Zr₃Ta₃Sn₄ (space group Amm2, orthorhombic); PBE; volume: 21.2 A^3/atom
As₂Sb₂SeTe₅ (space group R3m, rhombohedral); SevenNet-0+D3(BJ) (machine-learned potential); Hill shear modulus: 9.62 GPa; Young's modulus E in the Hill approximation: 27.02 GPa; c11: 59.79 GPa; c12: 38.72 GPa; c13: 39.82 GPa; c33: 66.19 GPa
niobium(V) oxide (Nb₂O₅) (space group Pbam, orthorhombic), -0.5% strain applied along the [010] axis; WC; harmonic mean of the directional hole effective masses: 4.029 m₀
Cs₄HgNi₃F₁₂ (space group R3̄m, rhombohedral); PET-OMat-S (machine-learned potential) (remark: without LO-TO splitting); highest optical phonon frequency at Γ: 444 1/cm
GaAl₄P₅ (space group Cm, monoclinic); PET-OMAD-S+D3(BJ) (machine-learned potential) (remark: without LO-TO splitting); highest optical phonon frequency at Γ: 448 1/cm
NaCl-type scandium antimonide; PBEsol; density of states within about 0.2 eV of the Fermi energy: 0.185 states/eV per atom; mean Fermi velocity ⟨v_F⟩: 6.575 10⁵ m/s
GaCI (space group P3̄m1, trigonal); rev-vdW-DF2; cell length a: 3.532 angstrom; c lattice constant: 11.05 angstrom; crystal density: 5.804 g/cm^3; average nearest-neighbour interatomic distance: 2.187 angstrom
BaCaZr₂O₆ (space group P4/mmm, tetragonal); r²SCAN; computed bandgap energy: 3.73 eV
FeO (space group I-4m2); PBEsol+U; density of states within about 0.4 eV of the Fermi energy: 0.847 states/eV per atom; highest spin moment of any atom: 3.555 Bohr magnetons; vs measured: FeO (Fm-3m): ordered moment = 4.03 μB (for Fe, for the composition Fe₀.₉₉O, at 8 K, by neutron diffraction, on a powder)
Si₂GeO₆ (space group C222, orthorhombic), +2.4% strain applied along the [100] axis; rigid-ion Morse (force field); volume: 15.0 A^3/atom
Sr₆Ru₂ZnO₁₂ (space group C2/m, monoclinic), at 6 GPa; PBE; computed bandgap energy: 0.00 eV
LaLuGa2O6 (space group I-42m); HSE03; computed bandgap energy: 5.11 eV
ZnSiO3 (space group Imm2), -2.4% biaxial strain in the (100) plane; rigid-ion Morse (force field); volume: 8.8 A^3/atom; vs measured: unstrained ZnSiO3 (C2/c): volume = 11.05 Å³/atom (diffraction)
V₃Ag₂GaO₈ (space group C2/m, monoclinic); PBE+U; magnetic moment per atom: 0.29 μB/atom
SnGeSSe (space group Pm, monoclinic), biaxially strained by +1.5% in the (001) plane; HSE06@PBE; computed min. direct gap: 1.455 eV
zinc germanium nitride (ZnGeN₂) (space group P6̄m2, hexagonal); PET-OMAD-S (machine-learned potential) (remark: doubtful: it includes the strain energy of another functional's geometry); formation energy from the elements: 0.61 eV/atom